## AlBN₂ in P3m1
DFT-PBEsol results
length of lattice vector a: 2.842 angstrom
lattice parameter c: 9.355 angstrom
ρ: 3.341 g/cm³
mean nearest-neighbour distance: 1.658 angstrom
shortest center-to-vertex distance in the N coordination polyhedron: 1.518 angstrom
distance from nitrogen to the furthest atom in its first coordination sphere: 1.894 angstrom

## GeSi₂ in P3̄m1, +3.6% equibiaxial strain in (0001)
DFT-PBEsol results
length of lattice vector a: 4.034 angstrom
lattice parameter c: 9.391 angstrom
ρ: 3.232 g/cm³
mean nearest-neighbour distance: 2.384 angstrom
shortest center-to-vertex distance in the Si coordination polyhedron: 2.352 angstrom
distance from silicon to the furthest atom in its first coordination sphere: 2.448 angstrom

## β-silicon nitride in P6₃/m
DFT-PBEsol results
length of lattice vector a: 7.648 angstrom
lattice parameter c: 2.919 angstrom
ρ: 3.151 g/cm³
mean nearest-neighbour distance: 1.741 angstrom
shortest center-to-vertex distance in the Si coordination polyhedron: 1.738 angstrom
distance from silicon to the furthest atom in its first coordination sphere: 1.746 angstrom
experiment: a = 7.595, c = 2.902 Å (β, X-ray diffraction), density = 3.1 g/cm³ (β, ceramic, hot-pressed)

## SrFe₂PbO₆ in P4/mmm
DFT-PBE results
length of lattice vector a: 3.869 angstrom
lattice parameter c: 7.748 angstrom
ρ: 7.194 g/cm³
mean nearest-neighbour distance: 2.091 angstrom

## Co₂ZrSi₂ in I4/mmm, -1% equibiaxial strain in (001)
DFT-PBEsol results
length of lattice vector a: 3.672 angstrom
lattice parameter c: 9.675 angstrom
ρ: 6.752 g/cm³
mean nearest-neighbour distance: 2.345 angstrom
shortest center-to-vertex distance in the Zr coordination polyhedron: 2.849 angstrom
distance from zirconium to the furthest atom in its first coordination sphere: 3.037 angstrom

## HfZr₅Ti₄Si₆ in Amm2, +2% equibiaxial strain in (001)
DFT-PBE results
length of lattice vector a: 5.428 angstrom
b-axis lattice constant: 13.75 angstrom
lattice parameter c: 7.719 angstrom
ρ: 5.735 g/cm³
mean nearest-neighbour distance: 2.711 angstrom
shortest center-to-vertex distance in the Si coordination polyhedron: 2.701 angstrom

## Sn2CSi5 in Cmm2, at 4 GPa
DFT-r2SCAN results
length of lattice vector a: 7.519 angstrom
b-axis lattice constant: 7.656 angstrom
lattice parameter c: 5.438 angstrom
ρ: 4.136 g/cm³
mean nearest-neighbour distance: 2.183 angstrom
shortest center-to-vertex distance in the Sn coordination polyhedron: 2.264 angstrom

## SrCaMn2O5 in Pmmm
DFT-PBEsol results
length of lattice vector a: 3.655 angstrom
b-axis lattice constant: 5.383 angstrom
lattice parameter c: 5.396 angstrom
ρ: 4.967 g/cm³
mean nearest-neighbour distance: 2.033 angstrom

## Cr₃Pd₅Cu₄ in Pmmn
DFT-PBE results
length of lattice vector a: 5.430 angstrom
b-axis lattice constant: 13.20 angstrom
lattice parameter c: 4.721 angstrom

## CsAgF3 in I4/mcm, +0.8% biaxial strain in the (001) plane
DFT-r2SCAN results
length of lattice vector a: 6.385 angstrom
lattice parameter c: 8.666 angstrom
ρ: 5.599 g/cm³
mean nearest-neighbour distance: 2.317 angstrom
shortest center-to-vertex distance in the Cs coordination polyhedron: 3.133 angstrom
distance from cesium to the furthest atom in its first coordination sphere: 3.192 angstrom
experiment: unstrained CsAgF3 (I4/mcm): a = 6.489, c = 8.52 Å (powder, X-ray diffraction)

## AlCu in R3̄m
DFT-PBE results
length of lattice vector a: 2.783 angstrom
lattice parameter c: 12.34 angstrom
ρ: 5.449 g/cm³
mean nearest-neighbour distance: 2.610 angstrom
experiment: AlCu (body-centered orthorhombic): density = 5.13 g/cm³

## TaVS₅ in Pmm2, external pressure of 9 GPa
DFT (LDA) results
length of lattice vector a: 4.458 angstrom
b-axis lattice constant: 7.920 angstrom
lattice parameter c: 7.301 angstrom
ρ: 5.052 g/cm³
mean nearest-neighbour distance: 2.231 angstrom
shortest center-to-vertex distance in the V coordination polyhedron: 2.099 angstrom

## LaFe₃B₄O₁₂ in C2
PBE+U results
length of lattice vector a: 7.621 angstrom
b-axis lattice constant: 9.716 angstrom
lattice parameter c: 6.171 angstrom
∠(a, c) of the conventional cell: 112.4 degrees

## cubic GeTe in Fm-3m
DFT-PBEsol results
length of lattice vector a: 5.906 angstrom
ρ: 6.455 g/cm³
mean nearest-neighbour distance: 2.953 angstrom
experiment: a = 6.02 Å (diffraction), density = 6.16 g/cm³ (cubic, 298 K)

## CuMgSe2 in R3m, +2% uniaxial strain along [0001]
DFT-PBEsol results
length of lattice vector a: 3.956 angstrom
lattice parameter c: 20.32 angstrom
ρ: 4.447 g/cm³
mean nearest-neighbour distance: 2.424 angstrom
shortest center-to-vertex distance in the Cu coordination polyhedron: 2.392 angstrom
distance from copper to the furthest atom in its first coordination sphere: 2.394 angstrom

## CdCl2-type nickel chloride
rev-vdW-DF2 results
length of lattice vector a: 3.449 angstrom
lattice parameter c: 16.96 angstrom
ρ: 3.694 g/cm³
mean nearest-neighbour distance: 2.384 angstrom
shortest center-to-vertex distance in the Ni coordination polyhedron: 2.384 angstrom
distance from nickel to the furthest atom in its first coordination sphere: 2.384 angstrom
experiment: a = 3.465, c = 17.304 Å (single crystal, single-crystal X-ray diffraction), density = 3.51 g/cm³ (hexagonal)

## GeBiSbSe₄ in I4̄m2, external pressure of 4.5 GPa
DFT-PBEsol results
length of lattice vector a: 5.593 angstrom
lattice parameter c: 10.98 angstrom
ρ: 6.951 g/cm³
mean nearest-neighbour distance: 2.733 angstrom
shortest center-to-vertex distance in the Se coordination polyhedron: 2.645 angstrom
distance from selenium to the furthest atom in its first coordination sphere: 2.847 angstrom

## Ti₂Si₃C₅ in P3m1, +1% uniaxial deformation along [0001]
DFT-PBEsol results
length of lattice vector a: 3.161 angstrom
lattice parameter c: 13.15 angstrom
ρ: 3.505 g/cm³
mean nearest-neighbour distance: 1.925 angstrom
shortest center-to-vertex distance in the Si coordination polyhedron: 1.873 angstrom
distance from silicon to the furthest atom in its first coordination sphere: 1.926 angstrom

## ZrTaTi₆Si₈ in Pmm2
DFT-r2SCAN results
length of lattice vector a: 3.638 angstrom
b-axis lattice constant: 7.624 angstrom
lattice parameter c: 8.687 angstrom
ρ: 5.404 g/cm³
mean nearest-neighbour distance: 2.624 angstrom
shortest center-to-vertex distance in the Ti coordination polyhedron: 2.574 angstrom

## Ta₂FeB₂ in P4/mbm
DFT-PBE results
length of lattice vector a: 5.884 angstrom
lattice parameter c: 3.272 angstrom
experiment: a = 5.862, c = 3.276 Å (powder X-ray diffraction refinement)

## FePd₂Pt in Pmmm
DFT-PBEsol results
length of lattice vector a: 2.702 angstrom
b-axis lattice constant: 3.827 angstrom
lattice parameter c: 5.449 angstrom
ρ: 13.67 g/cm³
mean nearest-neighbour distance: 2.664 angstrom
shortest center-to-vertex distance in the Pt coordination polyhedron: 2.702 angstrom

## Mg3ZnS2Se2 in I4/mmm
DFT-PBE results
length of lattice vector a: 5.327 angstrom
lattice parameter c: 10.73 angstrom
ρ: 3.929 g/cm³
mean nearest-neighbour distance: 2.660 angstrom

## ZrTiN2 in P3m1
DFT (LDA) results
length of lattice vector a: 3.086 angstrom
lattice parameter c: 15.09 angstrom
ρ: 6.687 g/cm³
mean nearest-neighbour distance: 2.164 angstrom
shortest center-to-vertex distance in the Zr coordination polyhedron: 2.233 angstrom
distance from zirconium to the furthest atom in its first coordination sphere: 2.238 angstrom

## ZrTaNb₄N₆ in C2/m
DFT-r2SCAN results
length of lattice vector a: 16.30 angstrom
b-axis lattice constant: 3.132 angstrom
lattice parameter c: 5.435 angstrom
ρ: 9.172 g/cm³
mean nearest-neighbour distance: 2.196 angstrom
∠(a, c) of the conventional cell: 108.3 degrees

## Sb₂RuCoO₆ in P4mm, external pressure of 1 GPa
rev-vdW-DF2 results
length of lattice vector a: 3.728 angstrom
lattice parameter c: 8.950 angstrom
ρ: 6.669 g/cm³
mean nearest-neighbour distance: 1.990 angstrom
shortest center-to-vertex distance in the Co coordination polyhedron: 1.908 angstrom
distance from cobalt to the furthest atom in its first coordination sphere: 1.971 angstrom

## BaCo₂Bi₂O₈ in R3̄
PBE+U results
length of lattice vector a: 5.334 angstrom
lattice parameter c: 25.07 angstrom

## MgCd₂Te₃ in I4̄m2
DFT-PBE results
length of lattice vector a: 4.666 angstrom
lattice parameter c: 19.65 angstrom
ρ: 4.906 g/cm³
mean nearest-neighbour distance: 2.841 angstrom

## InB₂N₃ in Cmc2₁, +0.75% equibiaxial strain in (100)
DFT-PBEsol results
length of lattice vector a: 2.771 angstrom
b-axis lattice constant: 16.28 angstrom
lattice parameter c: 4.457 angstrom
ρ: 5.896 g/cm³
mean nearest-neighbour distance: 1.676 angstrom
shortest center-to-vertex distance in the In coordination polyhedron: 2.128 angstrom

## HfVO4 in Cmmm, +0.8% uniaxial strain along [100]
DFT-PBEsol results
length of lattice vector a: 6.580 angstrom
b-axis lattice constant: 6.595 angstrom
lattice parameter c: 3.067 angstrom
ρ: 7.321 g/cm³
mean nearest-neighbour distance: 1.957 angstrom
shortest center-to-vertex distance in the O coordination polyhedron: 1.927 angstrom

## dizirconium silicide in I4/mcm, +3% equibiaxial strain in (001)
DFT-PBEsol results
length of lattice vector a: 6.756 angstrom
lattice parameter c: 5.171 angstrom
ρ: 5.924 g/cm³
mean nearest-neighbour distance: 2.765 angstrom
shortest center-to-vertex distance in the Zr coordination polyhedron: 2.855 angstrom
distance from zirconium to the furthest atom in its first coordination sphere: 3.600 angstrom
experiment: unstrained Zr2Si (C16, I4/mcm): density = 5.96 g/cm³ (calculated from X-ray cell); unstrained Zr2Si (tetragonal, I4/mcm): a = 6.612 Å

## Nb₂Ta₃Ru₃ in R3̄m, external pressure of 12 GPa
DFT-PBE results
length of lattice vector a: 5.882 angstrom
lattice parameter c: 12.79 angstrom
ρ: 13.41 g/cm³
mean nearest-neighbour distance: 2.725 angstrom
shortest center-to-vertex distance in the Ta coordination polyhedron: 2.725 angstrom
distance from tantalum to the furthest atom in its first coordination sphere: 2.941 angstrom

## In2NAs in P3m1, -1% biaxial strain in the (0001) plane
DFT-PBEsol results
length of lattice vector a: 3.827 angstrom
lattice parameter c: 6.625 angstrom
ρ: 6.296 g/cm³
mean nearest-neighbour distance: 2.286 angstrom
shortest center-to-vertex distance in the In coordination polyhedron: 2.163 angstrom
distance from indium to the furthest atom in its first coordination sphere: 2.278 angstrom